Simulation summary

Crystal & Space group & System & observed & Theory & Calculated E$_{g}$ [eV] \\
\hline
Ag2AsPN4 & I-4 & - & - & r2SCAN & 1.65 \\
rhombohedral Na$_{2}$ScO$_{6}$I & R-3, No. 148 & - & - & DD-r2SCANH & 5.89 \\
orthorhombic lead cadmium sulfide (Pb$_{2}$CdS$_{3}$) & Immm, No. 71 & - & - & rVV10+SOC & 0.47 \\
rhombohedral ordered In$_{0.5}$Ga$_{0.5}$As$_{0.5}$Sb$_{0.5}$ & R3m, No. 160 & - & - & HSE06 & 0.00 \\
orthorhombic rubidium gold bromide (Rb$_{3}$AuBr$_{2}$) & Immm, No. 71 & - & - & TPSS & 3.54 \\
Mo2Si3C5 & R3m & +2% biaxial strain in the (0001) plane & - & r2SCAN+SOC & 0.00 \\
rhombohedral zinc sulfide (ZnS) & R3m, No. 160 & with the lattice vectors of ZnSe & unstrained ZnS (phase not stated): band gap = 3.68 eV (300 K, direct) & HSE06 & 2.72 \\
tetragonal Pd-Ag-Cu compound Pd$_{3}$AgCu$_{2}$ & P4/mmm, No. 123 & - & - & HSE06 & 0.00 \\
trigonal Hg$_{5}$MgSe$_{2}$Te$_{4}$ & P3m1, No. 156 & - & - & vdW-DF-cx & 0.00 \\
Tl2TaSI5 & I4mm & - & - & LDA & 0.25 \\
trigonal tungsten titanium molybdenum sulfide (WTiMoS$_{6}$) & P3m1, No. 156 & - & - & HSE06+D3(BJ) & 0.00 \\
cubic ordered Mg$_{0.75}$Hg$_{0.25}$Te & P-43m, No. 215 & - & - & r2SCAN & 1.54 \\
Sr5Se4Te & Immm & +2.4% uniaxial strain along [001] & - & r2SCAN0 & 3.64 \\
Zr2GeC & R3m & - & - & HISS & 0.00 \\
monoclinic mercury molybdenum oxide (HgMoO$_{4}$) & C2/c, No. 15 & - & - & r2SCAN & 2.57 \\
cubic Ti-Mn-Rh-Pb compound TiMnRhPb & F-43m, No. 216 & - & - & r2SCAN & 0.00 \\
orthorhombic mercury phosphide (HgP$_{2}$) & Pna2$_{1}$, No. 33 & - & - & HISS & 2.27 \\
TiPt2Al & Fm-3m & - & - & mBEEF & 0.00 \\
Ba3ZnN2O & P4/mmm & - & - & WC & 0.32 \\
tetragonal ordered In$_{0.5}$Ga$_{0.5}$N & P-4m2, No. 115 & pressure: 15 GPa & In0.5Ga0.5N (alloy, wurtzite, P63mc): band gap = 1.75 eV (film, 295 K, optical absorption) & r2SCAN & 0.96 \\
BaNb2O6 & C2/m & - & BaNb2O6 (C2221): band gap = 3.84 eV (powder, diffuse reflectance) & HSE06 & 5.00 \\
tetragonal Sc-Zn-In compound Sc$_{3}$Zn$_{2}$In & P4/mmm, No. 123 & - & - & HSE06 & 0.00 \\
CaLaAgCu & F-43m & - & - & WC & 0.00 \\
tetragonal francium rhodium fluoride (Fr$_{2}$RhF$_{5}$) & P4/mmm, No. 123 & (001) plane strained biaxially by -1% & - & HSE06 & 2.45 \\